Relaxed structures from a DFT study of Ga on C's site in Si2CN4 (Aea2)

They can include metastable forms and reference structures, such as a clean host or a free molecule. Learned potentials proposed many of the starting structures, and made any amorphous part.

A periodic cell (C23GaN96Si48, charge -3), relaxed in r2SCAN:
168
Lattice="0 -13.9259 0 0 0 -14.5487 10.9346 -6.963 -7.2743" pbc="T T T"
N 10.873 -8.039 -21.739
N 10.206 -16.932 -21.086
Ga 10.475 -6.727 -20.598
C 8.757 -6.838 -19.453
Si 7.718 -18.145 -19.38
Si 10.347 -16.658 -19.379
Si 8.748 -9.615 -19.445
N 10.665 -15.026 -19.078
C 10.893 -13.846 -19.139
N 8.355 -8.048 -19.119
N 8.075 -5.776 -19.083
N 7.542 -10.688 -18.693
N 10.256 -10.097 -18.659
N 8.826 -17 -18.639
Si 8.7 -16.71 -16.963
Si 7.706 -11.063 -17.035
Si 4.974 -9.774 -17.026
Si 10.423 -9.752 -17.001
Si 6 -4.161 -16.993
N 5.435 -8.164 -16.858
N 8.111 -12.693 -16.782
C 5.533 -6.967 -16.797
C 10.927 -20.866 -16.736
C 8.213 -13.894 -16.731
N 10.845 -8.145 -16.662
N 5.602 -5.769 -16.652
N 8.317 -15.092 -16.605
N 6.181 -10.754 -16.264
N 3.451 -10.058 -16.258
N 7.497 -17.699 -16.213
N 10.213 -17.081 -16.197
N 8.911 -10.116 -16.236
N 4.782 -3.181 -16.233
Si 7.661 -18.091 -14.555
Si 4.952 -16.762 -14.555
Si 6.024 -11.12 -14.59
Si 8.752 -9.799 -14.562
Si 3.385 -9.591 -14.584
Si 10.382 -16.76 -14.526
N 3.441 -7.897 -14.514
Si 2.17 -4.057 -14.545
Si 0.62 -10.914 -14.443
C 2.976 -6.792 -14.398
N 5.426 -15.156 -14.295
C 5.537 -13.956 -14.346
C 10.932 -13.943 -14.295
N 5.673 -12.759 -14.34
C 8.217 -6.984 -14.315
N 8.065 -5.789 -14.312
N 10.757 -15.135 -14.217
N 8.378 -8.178 -14.245
N 2.549 -5.677 -14.239
N 6.143 -17.768 -13.797
N 8.871 -17.128 -13.776
N 7.544 -10.792 -13.833
N 2.07 -10.235 -13.788
N 4.831 -10.163 -13.829
N 10.267 -10.162 -13.815
N 0.661 -3.746 -13.83
N 3.429 -3.118 -13.808
N 0.789 -12.275 -13.49
Si 1.925 -11.305 -12.361
Si 7.663 -11.147 -12.153
Si 0.519 -4.078 -12.165
Si 8.721 -16.797 -12.097
Si 4.863 -9.894 -12.126
Si 10.406 -9.819 -12.134
Si 6 -4.237 -12.126
Si 3.291 -2.805 -12.121
C 8.195 -13.978 -11.889
N 8.053 -12.782 -11.913
N 10.761 -8.184 -11.876
C 5.467 -7.067 -11.886
N 5.67 -5.872 -11.886
N 8.341 -15.173 -11.808
N 3.058 -15.109 -11.79
C 2.807 -13.924 -11.763
N 5.274 -8.253 -11.828
N 0.18 -5.7 -11.848
N 2.616 -12.741 -11.633
N 7.514 -17.788 -11.37
N 10.243 -17.142 -11.354
N 6.147 -10.824 -11.403
N 3.365 -10.274 -11.434
N 8.888 -10.193 -11.407
N 2.05 -3.755 -11.395
N 4.792 -3.266 -11.377
N 0.641 -10.625 -11.338
Si 3.226 -9.877 -9.8
Si 7.683 -18.116 -9.682
Si 4.947 -16.814 -9.708
Si 10.402 -16.769 -9.672
Si 5.992 -11.154 -9.718
Si 0.493 -11.068 -9.718
Si 8.731 -9.818 -9.725
Si 2.201 -4.184 -9.739
N 8.289 -8.191 -9.565
C 5.492 -13.99 -9.476
N 0.094 -12.702 -9.453
N 2.876 -8.215 -9.527
C 2.718 -7.022 -9.546
C 8.207 -6.995 -9.49
N 2.564 -5.819 -9.502
N 5.324 -15.185 -9.448
N 10.777 -15.132 -9.439
N 5.675 -12.8 -9.444
N 8.104 -5.795 -9.382
N 8.872 -17.103 -8.953
N 7.5 -10.767 -8.977
N 4.74 -10.216 -8.985
N 10.227 -10.163 -8.981
N 0.696 -3.799 -8.971
N 3.432 -3.241 -8.961
N 6.16 -17.771 -8.947
N 2.005 -10.762 -8.942
Si 8.683 -16.709 -7.275
Si 2.173 -11.129 -7.287
Si 7.7 -11.066 -7.284
Si 4.908 -9.818 -7.32
Si 10.418 -9.586 -7.301
Si 0.548 -4.157 -7.3
Si 6.014 -4.178 -7.258
Si 3.278 -2.855 -7.295
N 2.895 -15.147 -7.067
N 8.158 -15.11 -7.111
C 2.714 -13.956 -7.069
C 8.114 -13.904 -7.088
N 5.232 -8.176 -7.101
C 5.434 -6.988 -7.069
N 2.529 -12.765 -7.011
N 8.046 -12.704 -7.016
N 0.174 -5.788 -7.031
N 5.599 -5.795 -7.004
N 6.15 -10.742 -6.564
N 8.892 -10.107 -6.557
N 7.511 -17.72 -6.524
N 0.67 -10.768 -6.506
N 3.405 -10.185 -6.536
N 2.057 -3.807 -6.532
N 4.784 -3.196 -6.534
Si 4.958 -16.753 -4.857
Si 6.047 -11.088 -4.885
Si 3.268 -9.816 -4.862
Si 2.218 -4.155 -4.851
Si 0.539 -11.129 -4.825
N 5.306 -15.111 -4.63
C 5.508 -13.921 -4.65
N 0.189 -12.764 -4.565
N 5.708 -12.733 -4.615
N 2.902 -8.176 -4.622
C 2.758 -6.979 -4.636
N 2.611 -5.782 -4.597
C 0.007 -0.03 -4.606
N 6.158 -17.716 -4.108
N 2.044 -10.747 -4.073
N 4.783 -10.179 -4.135
N 0.697 -3.81 -4.115
N 3.426 -3.17 -4.114
Si 2.218 -11.077 -2.374
Si 0.528 -4.13 -2.419
Si 3.275 -2.793 -2.436
N 2.962 -15.078 -2.209
C 2.788 -13.886 -2.175
C 0.031 -6.976 -2.199
N 0.227 -5.788 -2.191
N 2.663 -12.687 -2.12
N 2.046 -3.739 -1.689
N 0.679 -10.769 -1.639

A periodic cell (C11GaN48Si24, charge +2, net moment 1 μB), relaxed in HSE06 with forces of up to 0.24 eV/Å left:
84
Lattice="10.9346 0 0 5.4673 -6.963 -7.2743 5.4673 6.963 -7.2743" pbc="T T T"
C 16.395 0.048 -14.299
N 13.7 -1.009 -12.491
N 19.374 -1.095 -12.058
C 13.668 0.137 -12.001
C 19.198 0.09 -11.955
N 19.034 1.274 -11.817
N 13.572 1.269 -11.689
Si 7.648 -4.091 -9.742
Si 13.117 -4.101 -9.698
Si 10.372 -2.784 -9.69
Si 15.871 -2.833 -9.668
Si 16.908 2.779 -9.736
Si 11.384 2.85 -9.691
Si 14.12 4.189 -9.686
Si 8.665 4.236 -9.649
N 10.712 -1.139 -9.494
C 10.829 0.054 -9.464
N 16.295 -1.223 -9.385
C 16.441 -0.035 -9.438
N 10.941 1.249 -9.389
N 16.586 1.157 -9.438
N 7.474 3.19 -8.961
N 12.908 3.187 -8.952
N 15.637 3.703 -8.994
N 10.203 3.898 -8.962
N 17.068 -3.881 -8.948
N 11.609 -3.733 -8.941
N 8.865 -3.188 -8.931
N 14.357 -3.192 -8.939
Si 15.694 3.948 -7.351
Si 6.067 -4.336 -7.261
Si 11.453 -4.091 -7.259
Si 14.242 -2.869 -7.259
Si 8.718 -2.816 -7.258
Si 13.028 2.734 -7.292
Si 7.716 2.779 -7.321
Si 10.4 4.207 -7.284
N 13.358 1.098 -7.068
N 6.318 -6.036 -7.001
N 11.055 -5.725 -7.022
N 8.305 -1.19 -7.028
N 14.038 -1.205 -6.982
C 13.691 -0.058 -7.047
C 8.113 -0.015 -7.033
N 7.899 1.17 -6.983
N 10.768 5.819 -6.975
Ga 7.12 6.203 -7.008
N 8.863 3.802 -6.565
N 5.931 4.851 -6.592
N 7.527 -3.796 -6.481
N 12.964 -3.745 -6.509
N 15.712 -3.403 -6.5
N 10.239 -3.111 -6.515
N 11.551 3.178 -6.535
N 6.204 3.313 -6.49
N 14.27 3.686 -6.527
Si 4.918 -2.813 -4.872
Si 8.699 4.233 -4.903
Si 14.161 4.204 -4.872
Si 13.123 -4.076 -4.829
Si 7.653 -4.044 -4.795
Si 10.393 -2.729 -4.842
N 5.374 -1.173 -4.77
C 5.516 0.016 -4.763
Si 5.972 2.856 -4.774
Si 11.394 2.893 -4.848
N 5.668 1.212 -4.737
N 10.802 -1.112 -4.569
C 10.908 0.085 -4.576
N 11.022 1.279 -4.52
N 6.121 -3.756 -4.08
N 11.584 -3.75 -4.105
N 8.855 -3.053 -4.093
N 3.366 -3.009 -4.074
N 7.475 3.341 -4.082
N 12.903 3.307 -4.105
N 4.706 3.768 -4.081
N 10.189 3.915 -4.109
N 2.657 1.188 -2.437
N 7.97 1.199 -2.304
C 8.188 0.028 -2.18
C 2.692 0.055 -2.126
N 8.414 -1.147 -2.01
N 2.668 -1.114 -1.668

A periodic cell (C11GaN48Si24, charge +1, net moment 2 μB), relaxed in HSE06 with forces of up to 0.18 eV/Å left:
84
Lattice="10.9346 0 0 5.4673 -6.963 -7.2743 5.4673 6.963 -7.2743" pbc="T T T"
C 16.352 0.032 -14.29
Ga 10.342 -0.28 -13.556
N 19.854 -0.936 -12.328
C 19.244 0.12 -12.018
C 13.651 0.003 -11.853
N 13.776 -1.192 -11.843
N 13.501 1.193 -11.813
N 18.802 1.186 -11.815
Si 13.137 -4.179 -9.68
Si 7.686 -4.087 -9.712
Si 15.864 -2.853 -9.685
Si 10.422 -2.804 -9.688
Si 11.416 2.847 -9.693
Si 16.938 2.767 -9.735
Si 14.187 4.12 -9.682
Si 8.685 4.182 -9.682
N 16.695 1.109 -9.586
N 10.776 -1.165 -9.486
C 16.459 -0.061 -9.51
C 10.907 0.028 -9.469
N 16.248 -1.236 -9.399
N 11.023 1.221 -9.428
N 15.655 3.579 -8.959
N 11.627 -3.775 -8.935
N 17.094 -3.818 -8.935
N 14.357 -3.218 -8.932
N 8.902 -3.147 -8.94
N 7.484 3.183 -8.942
N 12.927 3.204 -8.95
N 10.207 3.829 -8.942
Si 11.437 -4.126 -7.261
Si 8.716 -2.817 -7.261
Si 14.173 -2.799 -7.279
Si 7.712 2.764 -7.28
Si 13.096 2.812 -7.288
Si 15.919 3.883 -7.31
Si 10.37 4.178 -7.265
Si 5.97 -4.102 -7.242
N 5.761 5.402 -7.183
C 8.248 -0.025 -7.061
C 13.595 -0.004 -7.074
N 8.239 1.172 -7.111
N 13.46 1.186 -7.054
N 11.048 -5.744 -6.982
N 8.264 -1.22 -6.967
N 13.72 -1.196 -7.047
N 10.732 5.806 -6.983
N 5.291 -5.583 -6.743
N 7.511 -3.821 -6.526
N 12.973 -3.797 -6.52
N 10.24 -3.13 -6.515
N 15.699 -3.086 -6.52
N 6.163 2.924 -6.505
N 11.611 3.228 -6.521
N 14.376 3.716 -6.542
N 8.864 3.792 -6.509
Si 14.283 4.175 -4.905
Si 7.651 -4.145 -4.837
Si 13.075 -4.051 -4.844
Si 4.913 -2.806 -4.828
Si 10.356 -2.732 -4.844
Si 6.014 2.741 -4.802
Si 11.489 2.891 -4.844
Si 8.71 4.144 -4.832
N 10.694 -1.091 -4.597
C 10.993 0.072 -4.598
N 11.303 1.233 -4.552
N 5.259 -1.195 -4.511
C 5.433 -0.014 -4.481
N 5.6 1.169 -4.384
N 6.127 -3.783 -4.098
N 11.587 -3.705 -4.102
N 3.403 -3.203 -4.081
N 8.847 -3.131 -4.099
N 7.519 3.147 -4.08
N 12.974 3.436 -4.085
N 4.815 3.8 -4.108
N 10.228 3.782 -4.091
C 2.731 0.047 -2.3
N 2.64 1.244 -2.348
N 2.834 -1.146 -2.231
N 8.006 1.142 -2.155
C 8.256 -0.029 -2.126
N 8.527 -1.198 -2.016

A periodic cell (C11GaN48Si24, net moment 1 μB), relaxed in HSE06:
84
Lattice="10.9346 0 0 5.4673 -6.963 -7.2743 5.4673 6.963 -7.2743" pbc="T T T"
C 16.405 0.008 -14.334
Ga 10.935 -0.004 -14.078
N 19.486 -1.149 -11.964
C 13.67 0.005 -11.908
C 19.156 0.007 -11.918
N 13.369 1.167 -11.944
N 13.938 -1.16 -11.842
N 18.862 1.165 -11.847
Si 7.674 -4.138 -9.698
Si 13.179 -4.125 -9.691
Si 10.43 -2.829 -9.71
Si 15.884 -2.803 -9.72
Si 11.454 2.836 -9.71
Si 16.937 2.809 -9.724
Si 8.706 4.131 -9.693
Si 14.214 4.147 -9.694
N 10.745 -1.18 -9.486
N 16.28 -1.186 -9.496
C 10.942 0.004 -9.502
C 16.414 0.002 -9.527
N 11.138 1.187 -9.482
N 16.547 1.189 -9.51
N 8.924 -3.214 -8.955
N 12.96 3.224 -8.957
N 11.662 -3.764 -8.945
N 17.114 -3.718 -8.949
N 14.384 -3.146 -8.94
N 7.501 3.152 -8.942
N 15.705 3.715 -8.947
N 10.223 3.773 -8.946
Si 11.496 -4.139 -7.277
Si 5.92 -3.954 -7.261
Si 8.739 -2.849 -7.285
Si 14.18 -2.732 -7.275
Si 7.709 2.736 -7.277
Si 13.142 2.858 -7.287
Si 15.965 3.949 -7.26
Si 10.386 4.152 -7.278
N 13.589 -1.156 -7.115
C 8.314 -0.037 -7.094
C 13.568 0.042 -7.092
N 8.306 1.161 -7.127
N 11.149 -5.776 -7.03
N 15.951 -5.346 -6.976
N 8.339 -1.233 -7.015
N 13.526 1.237 -7.024
N 5.934 5.342 -6.98
N 10.724 5.791 -7.041
N 7.488 -3.778 -6.539
N 13.01 -3.77 -6.526
N 10.249 -3.204 -6.527
N 15.737 -2.833 -6.519
N 6.152 2.832 -6.518
N 11.636 3.223 -6.527
N 8.875 3.777 -6.524
N 14.399 3.775 -6.538
Si 7.638 -4.129 -4.864
Si 13.129 -4.145 -4.857
Si 10.39 -2.81 -4.859
Si 11.495 2.83 -4.859
Si 14.254 4.139 -4.866
Si 8.753 4.153 -4.855
Si 4.907 -2.74 -4.808
Si 6.046 2.741 -4.806
N 10.714 -1.167 -4.623
C 10.945 0.01 -4.645
N 11.176 1.187 -4.619
C 5.477 0.001 -4.353
N 5.187 -1.158 -4.312
N 5.766 1.16 -4.305
N 6.136 -3.744 -4.112
N 11.626 -3.748 -4.111
N 3.414 -3.214 -4.09
N 8.882 -3.198 -4.1
N 7.539 3.214 -4.089
N 13.002 3.223 -4.1
N 4.817 3.746 -4.111
N 10.26 3.765 -4.109
N 2.847 -1.199 -2.2
C 2.681 -0.013 -2.209
C 8.274 0.02 -2.197
N 2.5 1.175 -2.165
N 8.1 1.205 -2.195
N 8.463 -1.166 -2.143

A periodic cell (C11GaN48Si24, charge -1), relaxed in HSE06 with forces of up to 0.11 eV/Å left:
84
Lattice="10.9346 0 0 5.4673 -6.963 -7.2743 5.4673 6.963 -7.2743" pbc="T T T"
C 16.402 0.005 -14.347
Ga 10.948 -0.011 -14.237
N 19.425 -1.182 -11.925
C 13.691 0.017 -11.894
C 19.133 -0.018 -11.904
N 13.432 1.189 -11.913
N 13.958 -1.149 -11.824
N 18.832 1.14 -11.835
Si 7.665 -4.142 -9.692
Si 13.178 -4.121 -9.7
Si 10.427 -2.839 -9.722
Si 15.894 -2.814 -9.713
Si 11.461 2.838 -9.721
Si 16.931 2.812 -9.719
Si 8.709 4.117 -9.704
Si 14.226 4.142 -9.687
N 10.741 -1.183 -9.508
N 16.28 -1.189 -9.503
C 10.943 0 -9.528
C 16.413 -0.002 -9.535
N 11.142 1.184 -9.506
N 16.545 1.186 -9.524
N 8.926 -3.22 -8.956
N 12.961 3.222 -8.956
N 11.663 -3.761 -8.947
N 17.115 -3.727 -8.942
N 14.383 -3.148 -8.948
N 7.506 3.144 -8.949
N 15.708 3.715 -8.941
N 10.224 3.764 -8.948
Si 11.504 -4.137 -7.279
Si 8.738 -2.851 -7.286
Si 14.192 -2.738 -7.279
Si 7.701 2.732 -7.28
Si 13.146 2.852 -7.287
Si 10.38 4.144 -7.279
Si 5.894 -4.013 -7.236
N 8.368 1.172 -7.156
Si 15.998 3.997 -7.235
N 13.54 -1.176 -7.138
C 8.354 -0.026 -7.114
C 13.53 0.022 -7.11
N 10.715 5.79 -7.055
N 11.151 -5.779 -7.047
N 8.366 -1.222 -7.029
N 13.488 1.217 -7.039
N 15.995 -5.345 -6.797
N 5.905 5.324 -6.797
N 7.492 -3.762 -6.539
N 13.018 -3.782 -6.527
N 10.255 -3.205 -6.53
N 15.749 -2.782 -6.544
N 6.144 2.764 -6.543
N 11.635 3.223 -6.528
N 14.401 3.748 -6.537
N 8.869 3.78 -6.525
Si 13.137 -4.17 -4.861
Si 7.642 -4.123 -4.872
Si 10.397 -2.818 -4.859
Si 11.491 2.833 -4.859
Si 14.255 4.123 -4.874
Si 8.746 4.167 -4.858
Si 4.911 -2.746 -4.834
Si 6.046 2.732 -4.83
C 10.944 0.007 -4.653
N 10.722 -1.171 -4.63
N 11.164 1.185 -4.63
N 5.171 -1.16 -4.305
C 5.476 -0.005 -4.347
N 5.78 1.151 -4.291
N 11.633 -3.75 -4.111
N 6.151 -3.72 -4.11
N 3.423 -3.235 -4.099
N 8.889 -3.189 -4.099
N 7.535 3.217 -4.097
N 13 3.201 -4.1
N 4.808 3.713 -4.11
N 10.255 3.764 -4.109
N 2.849 -1.211 -2.217
C 2.684 -0.024 -2.217
C 8.27 0.021 -2.201
N 2.504 1.164 -2.167
N 8.095 1.206 -2.203
N 8.459 -1.166 -2.149

A periodic cell (C11GaN48Si24, charge -2, net moment 1 μB), relaxed in HSE06:
84
Lattice="10.9346 0 0 5.4673 -6.963 -7.2743 5.4673 6.963 -7.2743" pbc="T T T"
C 16.388 0.049 -14.334
Ga 10.685 0.014 -13.273
N 13.806 -1.141 -11.891
C 13.713 0.056 -11.89
N 18.782 1.178 -11.793
N 13.631 1.251 -11.828
C 19.044 -0.001 -11.687
N 19.256 -1.167 -11.527
Si 7.741 -4.019 -9.796
Si 13.191 -4.144 -9.705
Si 10.466 -2.8 -9.728
Si 15.934 -2.767 -9.696
Si 11.448 2.828 -9.742
Si 16.942 2.911 -9.685
Si 14.177 4.141 -9.667
Si 8.757 4.227 -9.739
N 10.903 -1.168 -9.477
C 10.913 0.03 -9.548
C 16.384 0.083 -9.455
N 10.916 1.233 -9.549
N 16.162 -1.094 -9.438
N 16.588 1.269 -9.421
N 17.191 -3.676 -8.982
N 14.421 -3.202 -8.959
N 8.966 -3.126 -8.951
N 12.977 3.089 -8.976
N 7.535 3.274 -8.967
N 10.271 3.85 -8.978
N 11.687 -3.751 -8.943
N 15.709 3.847 -8.917
N 5.77 -5.901 -7.338
Si 6.061 -4.3 -7.334
Si 11.482 -4.105 -7.273
Si 14.271 -2.903 -7.27
Si 8.765 -2.774 -7.287
N 12.914 0.878 -7.293
Si 13.04 2.581 -7.31
Si 7.711 2.88 -7.302
Si 10.433 4.188 -7.297
Si 15.713 3.951 -7.181
C 13.433 -0.194 -7.142
C 8.283 0.062 -7.101
N 8.176 1.257 -7.117
N 11.001 -5.717 -7.048
N 13.922 -1.273 -6.955
N 8.395 -1.13 -7.04
N 10.83 5.816 -7.024
N 15.777 -3.242 -6.551
N 11.606 3.192 -6.551
N 13.01 -3.833 -6.52
N 7.569 -3.739 -6.537
N 10.297 -3.092 -6.52
N 14.379 3.117 -6.475
N 6.212 3.163 -6.539
N 8.913 3.859 -6.54
N 15.309 5.323 -6.303
Si 14.392 4.308 -5.07
Si 7.719 -4.099 -4.876
Si 4.97 -2.839 -4.905
Si 6.057 2.813 -4.856
Si 8.765 4.197 -4.856
Si 13.132 -4.15 -4.827
Si 10.418 -2.713 -4.839
Si 11.547 2.937 -4.845
N 5.296 -1.193 -4.65
C 5.541 -0.019 -4.661
N 10.752 -1.073 -4.6
C 10.95 0.115 -4.597
N 5.799 1.15 -4.623
N 11.14 1.296 -4.552
N 13.049 3.336 -4.169
N 6.204 -3.748 -4.12
N 11.639 -3.666 -4.081
N 3.459 -3.196 -4.121
N 8.912 -3.115 -4.087
N 7.581 3.188 -4.107
N 4.835 3.727 -4.084
N 10.289 3.889 -4.116
N 2.694 1.287 -2.353
N 2.93 -1.102 -2.252
C 2.798 0.098 -2.313
C 8.152 -0.019 -2.181
N 8.037 1.174 -2.185
N 8.224 -1.217 -2.146

A periodic cell (C11GaN48Si24, charge -3), relaxed in HSE06 with forces of up to 0.13 eV/Å left:
84
Lattice="10.9346 0 0 5.4673 -6.963 -7.2743 5.4673 6.963 -7.2743" pbc="T T T"
C 16.402 -0.067 -14.314
N 13.91 -1.202 -11.874
C 19.123 -0.033 -11.879
N 18.993 1.161 -11.868
N 19.229 -1.226 -11.817
C 13.682 -0.023 -11.724
N 13.479 1.141 -11.542
Si 14.119 4.01 -9.783
Si 13.1 -4.227 -9.725
Si 10.4 -2.859 -9.736
Si 15.839 -2.886 -9.691
Si 11.385 2.784 -9.73
Si 16.87 2.797 -9.682
Si 8.654 4.277 -9.659
Si 7.699 -4.226 -9.646
N 10.962 -1.256 -9.608
C 10.963 -0.055 -9.558
N 16.121 -1.224 -9.466
C 16.347 -0.043 -9.47
N 10.979 1.141 -9.461
N 16.577 1.131 -9.426
N 11.59 -3.862 -8.957
N 14.315 -3.265 -8.959
N 8.88 -3.094 -8.967
N 12.895 3.113 -8.951
N 7.448 3.188 -8.961
N 15.615 3.722 -8.969
N 17.081 -3.779 -8.922
N 10.177 3.732 -8.944
Si 11.424 -4.204 -7.276
Si 14.143 -2.883 -7.287
Si 8.818 -2.579 -7.311
N 9.031 -0.876 -7.321
Si 13.098 2.784 -7.279
Si 7.586 2.865 -7.286
Si 10.368 4.087 -7.284
Si 15.824 4.294 -7.29
Si 6.167 -3.874 -7.197
C 8.472 0.175 -7.164
N 13.686 -1.251 -7.109
C 13.585 -0.056 -7.091
N 11.054 -5.837 -6.996
N 13.477 1.138 -7.035
N 7.938 1.232 -6.972
N 10.837 5.701 -7.012
N 16.137 5.86 -7.004
N 6.077 3.173 -6.55
N 12.94 -3.853 -6.519
N 10.235 -3.222 -6.536
N 15.637 -3.175 -6.525
N 11.566 3.09 -6.516
N 8.846 3.788 -6.522
N 14.291 3.76 -6.535
N 6.636 -5.299 -6.427
N 7.457 -3.009 -6.435
Si 7.46 -4.321 -5.095
Si 5.952 2.805 -4.893
Si 14.144 4.104 -4.862
Si 13.105 -4.172 -4.823
Si 10.306 -2.935 -4.838
Si 4.853 -2.824 -4.836
Si 11.448 2.733 -4.829
Si 8.708 4.123 -4.841
N 10.677 -1.28 -4.568
N 5.194 -1.177 -4.647
C 10.884 -0.099 -4.601
C 5.416 -0.004 -4.635
N 11.075 1.09 -4.598
N 5.661 1.169 -4.596
N 8.811 -3.361 -4.155
N 11.568 -3.867 -4.102
N 6.074 -3.778 -4.101
N 3.332 -3.148 -4.082
N 12.938 3.141 -4.077
N 7.463 3.173 -4.11
N 4.723 3.724 -4.117
N 10.207 3.686 -4.086
N 8.228 -1.29 -2.337
C 8.129 -0.099 -2.301
N 8.019 1.102 -2.237
N 2.695 1.176 -2.183
N 2.961 -1.105 -2.088
C 2.41 0.007 -1.668
Ga 1.07 0.02 -0.107

A periodic cell (C11GaN48Si24, net moment 1 μB), relaxed in HSE06 with forces of up to 0.30 eV/Å left:
84
Lattice="10.9346 0 0 5.4673 -6.963 -7.2743 5.4673 6.963 -7.2743" pbc="T T T"
C 16.411 -0.006 -14.34
Ga 10.856 -0.014 -14.162
N 13.376 1.165 -11.968
N 19.43 -1.176 -11.928
C 13.677 0.002 -11.92
C 19.155 -0.007 -11.907
N 18.911 1.166 -11.862
N 13.956 -1.159 -11.84
Si 7.683 -4.143 -9.704
Si 13.181 -4.128 -9.7
Si 10.44 -2.841 -9.717
Si 15.879 -2.791 -9.733
Si 11.463 2.824 -9.705
Si 16.935 2.821 -9.709
Si 8.712 4.128 -9.686
Si 14.225 4.143 -9.687
N 10.751 -1.191 -9.494
N 16.251 -1.174 -9.493
C 10.951 -0.008 -9.507
C 16.403 0.012 -9.526
N 11.149 1.175 -9.481
N 16.552 1.196 -9.513
N 17.131 -3.683 -8.957
N 8.936 -3.227 -8.957
N 12.97 3.215 -8.956
N 11.668 -3.775 -8.943
N 14.385 -3.146 -8.947
N 7.506 3.155 -8.938
N 15.717 3.74 -8.933
N 10.231 3.766 -8.947
Si 11.501 -4.152 -7.275
Si 5.947 -3.918 -7.28
Si 8.755 -2.851 -7.289
Si 14.177 -2.749 -7.279
Si 7.704 2.727 -7.275
Si 13.148 2.848 -7.284
Si 10.39 4.138 -7.276
N 15.947 -5.331 -7.184
Si 15.983 3.988 -7.232
N 13.61 -1.172 -7.101
C 8.34 -0.037 -7.108
C 13.574 0.026 -7.093
N 8.33 1.16 -7.14
N 11.154 -5.788 -7.036
N 8.367 -1.233 -7.032
N 13.517 1.22 -7.038
N 10.734 5.778 -7.046
N 5.884 5.359 -6.794
N 7.492 -3.768 -6.538
N 13.017 -3.788 -6.524
N 10.255 -3.215 -6.524
N 15.732 -2.876 -6.504
N 6.147 2.801 -6.532
N 11.637 3.204 -6.527
N 8.873 3.776 -6.531
N 14.398 3.766 -6.539
Si 7.647 -4.133 -4.862
Si 13.137 -4.15 -4.851
Si 10.401 -2.822 -4.855
Si 11.49 2.821 -4.858
Si 14.25 4.125 -4.871
Si 8.747 4.155 -4.865
Si 4.917 -2.747 -4.793
Si 6.043 2.737 -4.821
N 10.718 -1.177 -4.627
C 10.942 0.001 -4.644
N 11.164 1.179 -4.613
C 5.493 -0.004 -4.356
N 5.22 -1.168 -4.323
N 5.767 1.157 -4.299
N 6.138 -3.767 -4.112
N 11.634 -3.76 -4.103
N 3.416 -3.204 -4.087
N 8.891 -3.204 -4.096
N 7.536 3.213 -4.097
N 13.004 3.194 -4.105
N 4.811 3.733 -4.112
N 10.257 3.768 -4.115
N 2.863 -1.199 -2.189
C 2.674 -0.017 -2.194
C 8.272 0.017 -2.207
N 8.103 1.202 -2.209
N 8.462 -1.169 -2.145
N 2.465 1.167 -2.143

A periodic cell (C11GaN48Si24, charge +3), relaxed in HSE06 with forces of up to 0.11 eV/Å left:
84
Lattice="10.9346 0 0 5.4673 -6.963 -7.2743 5.4673 6.963 -7.2743" pbc="T T T"
C 16.399 0.057 -14.245
N 19.364 -1.08 -12.052
C 19.216 0.106 -11.951
N 13.326 1.178 -11.889
N 13.884 -1.157 -11.791
C 13.617 0.012 -11.841
N 19.082 1.292 -11.811
Si 7.745 -4.033 -9.76
Si 13.094 -4.189 -9.677
Si 15.848 -2.912 -9.702
Si 10.413 -2.721 -9.673
Si 16.939 2.722 -9.721
Si 11.357 2.892 -9.682
Si 14.134 4.116 -9.689
Si 8.661 4.237 -9.661
N 10.779 -1.096 -9.454
C 16.519 -0.126 -9.451
N 16.298 -1.31 -9.409
C 10.834 0.103 -9.443
N 16.735 1.054 -9.442
N 10.878 1.302 -9.383
N 17.133 -3.888 -8.95
N 15.635 3.587 -8.973
N 11.605 -3.732 -8.927
N 14.373 -3.294 -8.929
N 8.885 -3.101 -8.913
N 7.476 3.219 -8.936
N 12.887 3.191 -8.945
N 10.188 3.957 -8.934
Ga 6.704 6.282 -7.633
N 5.957 -5.946 -7.511
Si 14.22 -2.875 -7.269
Si 13.019 2.732 -7.297
Si 7.734 2.85 -7.283
Si 15.68 3.933 -7.342
Si 6.063 -4.242 -7.249
Si 11.44 -4.091 -7.247
Si 8.724 -2.751 -7.227
Si 10.396 4.231 -7.238
C 13.688 -0.061 -7.087
N 13.386 1.101 -7.092
N 11.053 -5.716 -6.991
N 14.007 -1.218 -7.037
N 8.349 -1.114 -6.99
C 8.124 0.056 -6.986
N 7.878 1.238 -6.93
N 10.788 5.829 -6.899
N 5.897 4.958 -6.614
N 7.516 -3.742 -6.491
N 12.959 -3.741 -6.5
N 15.708 -3.358 -6.497
N 10.238 -3.109 -6.497
N 11.541 3.149 -6.531
N 6.219 3.431 -6.486
N 14.261 3.683 -6.518
N 8.858 3.877 -6.51
Si 4.92 -2.768 -4.861
N 5.531 1.272 -4.863
Si 11.454 2.814 -4.852
Si 14.178 4.231 -4.877
Si 7.62 -4.111 -4.816
Si 13.138 -4.074 -4.824
Si 10.38 -2.801 -4.813
N 5.335 -1.123 -4.795
C 5.438 0.07 -4.836
Si 5.961 2.886 -4.777
Si 8.716 4.158 -4.807
N 10.732 -1.174 -4.487
C 10.983 -0.002 -4.541
N 11.263 1.166 -4.516
N 11.6 -3.794 -4.088
N 6.112 -3.709 -4.071
N 8.857 -3.182 -4.081
N 3.368 -2.992 -4.076
N 7.48 3.202 -4.069
N 12.934 3.329 -4.105
N 10.207 3.713 -4.088
N 4.725 3.824 -4.064
N 2.823 1.261 -2.448
C 2.769 0.115 -2.228
N 7.898 1.112 -2.21
C 8.204 -0.044 -2.14
N 8.523 -1.203 -2.022
N 2.568 -1.067 -1.817
